Compound; Space group; Case; Theory; Remark; Result; experimental value
Na2MgC2O6; R-3m; -; DFT-r2SCAN; -; mean atomic volume 10.5 Å³ per atom; Na2MgC2O6 (R-3): volume 10.52 Å³/atom (diffraction)
HfZr2Se3Te3; P31m; -; HSE06+D3(BJ); doubtful: it includes the strain energy of another functional's geometry; ΔH_f -1.26 eV per atom; -
BaAg2Sn2; I4/mmm; -; PBEsol+SOC; -; density of states within about 0.2 eV of the Fermi energy 0.362 states/eV per atom; -
ScPdP; F-43m; -; DFT-PBEsol; -; "lowest zone-center optical phonon frequency (negative if imaginary) 227.8 cm^-1; n_e − n_o 0.000"; -
HfZrSi2O8; I-4; +2.4% (001) biaxial strain; DFT-PBEsol; -; theoretical band gap 4.16 eV; -
indium(III) sulfide (In2S3); R-3c; +0.5% (10-10) biaxial strain; DFT-HSE06; -; "theoretical smallest direct gap 1.623 eV; energy relative to the unstrained structure 0.403 meV atom⁻¹; mean in-plane stress σ_∥ (positive = tensile) 0.585 GPa"; unstrained In2S3 (β, I41/amd): smallest direct gap 2.0 eV (300 K, optical)
Pb7SnSe8; P4/mmm; -; PET-OMat-S (machine-learned potential); -; lowest zone-center optical phonon frequency (negative if imaginary) -58.94 cm^-1; -
CaRh2Ge2; I4/mmm; -; DFT-PBEsol; -; ΔH_f -0.83 eV per atom; -
YSc2InN4; P4mm; -; PET-OMAD-S+D3(BJ) (machine-learned potential); -; bulk modulus 192 GPa; -
Lu2BiSbO6; R3; -; r2SCAN+rVV10; -; mean atomic volume 15.7 Å³ per atom; -
TiPt6Pd; P4/mmm; under an applied pressure of 10 GPa; rMS-RPBEl; -; density of states within about 0.2 eV of the Fermi energy 0.851 states/eV per atom; -
Sr6SSe3Te2; C2/m; -; DFT-HSE06; -; theoretical band gap 2.67 eV; -
B2NP; P-4m2; under an applied pressure of 2 GPa; GFN1-xTB (tight binding); -; lowest zone-center optical phonon frequency (negative if imaginary) 387.6 cm^-1; -
TiSnS4; P3m1; -; rVV10; -; m_e* 0.89 m0; -
CaPt4Ag; F-43m; -; PET-MAD-S 1.6 (machine-learned potential); -; "arithmetic mean of the Voigt and Reuss shear moduli 75.94 GPa; Young's modulus (Voigt–Reuss–Hill average) 194.6 GPa; elastic modulus C11 225.2 GPa; elastic modulus C12 109.5 GPa; elastic modulus C44 91.10 GPa; Poisson's ratio from the Hill-averaged bulk and shear moduli 0.281"; -
Mg3ZnO4; Imm2; -; MACE-MPA-0 (machine-learned potential); -; ΔH_f -2.47 eV per atom; -